Calculated properties

| compound | symmetry | system | functional | remark | intrinsic resistivity at 300 K [micro-ohm cm] | experiment |
|---|---|---|---|---|---|---|
| GaHf2In | Amm2 | - | PBEsol | - | 31.2 | - |
| AgCu3 | I4/mmm | using the Pd3Ag cell parameters | PBEsol | - | 4.6 | - |
| C2SbV4Zn | P-6m2 | - | r2SCAN | doubtful | 119.0 | - |
| Ta4V2C3 | P3m1 | on the lattice of Ta4Nb2C3 | r2SCAN | - | 33.9 | - |
| BaPdSi3 | I4mm | - | r2SCAN | - | 26.4 | - |
| BaCu2Rh | R3m | - | r2SCAN | - | 12.4 | - |
| delafossite CoO2Pd | R-3m | strained +1.2% in shear between [11-20] and [0001] | PBEsol | - | 4.4 | unstrained CoO2Pd (R-3m): resistivity 3.05 μΩ cm (in the basal plane, 295 K, ion-beam-patterned bars) |
| Ag3AuIn2 | Amm2 | - | r2SCAN | - | 8.4 | - |
| Mo2Zr3 | R-3m | - | PBEsol | - | 46.9 | - |
| Sc2SeSi | R-3m | - | r2SCAN | - | 22.5 | - |
| AgAuMg2 | Fm-3m | initial space group: Fm-3m | PBEsol | - | 4.6 | - |
| Sc3PdGa3Ge2 | P-62m | - | r2SCAN | - | 58.1 | - |
| Mo3W5 | C2 | using the Nb3W5 cell parameters | PBEsol | - | 6.6 | - |
| CGa2NZr4 | P-3m1 | - | r2SCAN | - | 32.9 | - |
| HfMoNb2 | Immm | - | PBEsol | - | 19.2 | - |
| TiW2RuN2 | Imm2 | - | r2SCAN | - | 66.4 | - |